Within TPSS, cerium vanadium oxide (CeVO<sub>3</sub>) in Pm-3m (remark: doubtful) is found to have an average volume per atom of 11.6 Å³ per atom. As measured, it has a volume of 11.86 Å³/atom (diffraction).